DFT results

As measured, B6O (R-3m) has a = 5.374, c = 12.331 Å (diffraction).
Q: What does DFT-HSE06 give for B6O in R-3m, No. 166?
A: The unit-cell parameter a is 5.358 Å and the unit-cell parameter c is 12.263 Å.

Task: estimate the r2SCANh result for parascandolaite (KMgF3) (remark: the highest polar mode's).
Answer: TO(Γ) frequency 478 cm-1

Task: estimate the DD-r2SCANH with spin-orbit coupling result for BaAg2SnS4 in I222, No. 23 (using the r²SCAN-relaxed structure).
Answer: calculated min. direct gap 2.32 eV

Experimentally, RbI (Fm-3m) has a refractive index of 1.6474 (at 589.3 nm).
Task: estimate the r2SCAN with spin-orbit coupling, by independent particles and with the shift to HSE06's gap, at 589 nm result for rock-salt RbI in Fm-3m, No. 225 (geometry: r2SCAN-rVV10).
Answer: refraction index 1.74 and birefringence Δn 0.000

Task: estimate the B3LYP result for CrBr3 in R-3, No. 148 (remark: it relaxed far from the starting structure; the highest of several in any direction).
Answer: wavenumber of the LO mode at the zone centre 301 cm-1

In experiments on BiSbO4 (C2/c), b = 4.889 Å (powder XRD, on the paper's own axes).
Q: What does r2SCAN+D3 give for kyawthuite (BiSbO4) in C2/c?
A: The unit-cell parameter a is 12.012 Å, the unit-cell edge length b is 4.904 Å, the unit-cell parameter c is 5.464 Å and the angle β between lattice vectors a and c is 105.60 degrees.

Experiment gives U3Si (I4/mcm) a formation enthalpy of -100 kJ/mol (fluorine bomb calorimetry).
Q: What does revPBE+D3 give for U3Si in I4/mcm, No. 140?
A: The ΔE_f is -0.3 eV per atom.

Measurements on Se (P3221) find a refractive index of 2.737 (trigonal, single crystal, at 1150 nm, in the basal plane, 296 K) and a size of the birefringence of 1.04 (trigonal).
Task: estimate the DFT-r2SCAN result for trigonal Se in P3221 (on the r2SCAN+D4 structure) (remark: of the electrons alone, at long wavelengths).
Answer: refraction index 3.12 and birefringence Δn 0.763

When BaGa2Ge2O8 (P21/c) is measured, the volume is 15.61 Å³/atom (diffraction).
Task: estimate the HSEsol result for BaGa2Ge2O8 in P2_1/c, No. 14.
Answer: atomic volume 15 Å³ per atom

In the lab, GeS2 (amorphous) shows an optical gap of 3.07 eV (298 K, Tauc gap).
Task: estimate the PBE+D3 result for layered monoclinic GeS2.
Answer: calculated E_gap 2.2 eV

Experiment gives TlPbI3 (Cmcm) a = 4.625, b = 14.885, c = 11.857 Å (diffraction, on the paper's own axes).
Task: estimate the HSEsol result for TlPbI3 in Cmcm, No. 63.
Answer: unit-cell parameter a 4.589 Å, unit-cell edge length b 14.992 Å and unit-cell parameter c 11.674 Å

Q: What does PBE+U give for Pb4FeSb6S14 in P21/c (remark: it relaxed far from the starting structure)?
A: The stiffness matrix element C33 is 34.2 GPa, the stiffness matrix element C44 is 15.9 GPa and the stiffness matrix element C66 is 7.3 GPa.

Q: What does r2SCAN+D3 give for fcc Ca in Fm-3m?
A: The net spin moment is 0.0 μB per atom.

Experiment gives ZnAs2 (P21/c) a band gap of 0.92 eV.
Q: What does r2SCAN with spin-orbit coupling give for ZnAs2 in P2_1/c, No. 14 (using the r²SCAN-relaxed structure)?
A: The calculated min. direct gap is 0.50 eV.

Task: estimate the r2SCAN+D4 result for delta-NaAsSe2.
Answer: ΔE_f -0.6 eV per atom

Task: estimate the DFT-PBE result for LaAu in Pnma, No. 62.
Answer: atomic volume 28 Å³ per atom

Q: What does PBE+D3 give for D03 Fe3Ga in Fm-3m, No. 225?
A: The net spin moment is 1.5 μB per atom.

When Tm2CdS4 (Fd-3m) is measured, a = 11.1 Å (spinel).
Task: estimate the DFT-PBEsol result for Tm2CdS4 in Fd-3m, No. 227.
Answer: unit-cell parameter a 11.015 Å

Q: What does DFT-PBE give for BaV2O6·H2O in P2_12_12_1, No. 19?
A: The ΔE_f is -2.2 eV per atom.

Measurements on CrPt3 (Pm-3m) find a = 3.873 Å (diffraction).
Q: What does rVV10 give for L12 CrPt3 in Pm-3m, No. 221?
A: The unit-cell parameter a is 3.954 Å.

In the lab, KI (Fm-3m) shows a band gap of 6.3 eV.
Task: estimate the B3LYP result for NaCl-type KI.
Answer: calculated min. direct gap 5.11 eV

Measurements on Cs2Hg3I8 (Cm) find a volume of 45.23 Å³/atom (294 K, diffraction).
Task: estimate the HSE06+D3 result for Cs2Hg3I8 in Cm (remark: it relaxed far from the starting structure).
Answer: atomic volume 43 Å³ per atom

As measured, FeO (Fm-3m) has an ordered moment of 4.03 μB (for Fe, for the composition Fe₀.₉₉O, at 8 K, by neutron diffraction, on a powder).
Q: What does PBE+D3 give for B1 FeO?
A: The spin moment per Fe atom is 3.29 μ_B.

Task: estimate the r2SCAN0 result for V5Ge3 in I4/mcm, No. 140.
Answer: spin moment per V atom 2.21 μ_B